formula, space group, case, expt., theory, remark, ω_max(Γ) [cm⁻¹]
trigonal CdPbTe2, P3m1, -, -, SevenNet-l3i5 (machine-learned potential), without LO-TO splitting, 135
cubic barium selenide, Fm-3m, keeping the BaS lattice, unstrained BaSe (Fm-3m): highest zone-centre phonon = 100 cm⁻¹ (infrared reflection TO mode), PET-OMat-S+D3(BJ) (machine-learned potential), without LO-TO splitting, 131
tetragonal BiMg2Rb2Sb, P4mm, "+2% strain along [001], no Poisson relaxation", -, PET-MAD-S 1.6 (machine-learned potential), without LO-TO splitting, 249
SnGe2O6, C2/c, "+1% biaxial strain in the (001) plane, other dimensions held", -, DFT (PBEsol), without LO-TO splitting, 937
rhombohedral GaSeTeTl, R3m, -, -, PBE+D3(BJ), without LO-TO splitting, 229
MgCdNF, P3m1, at 6 GPa, -, MACE-MPA-0 (machine-learned potential), without LO-TO splitting, 560
trigonal Al2GaSb3, P3m1, -, -, DFT (PBEsol), without LO-TO splitting, 322
trigonal ordered In0.5Ga0.5N, P3m1, "(0001) biaxial strain, ε = +1%", -, SevenNet-l3i5 (machine-learned potential), without LO-TO splitting, 604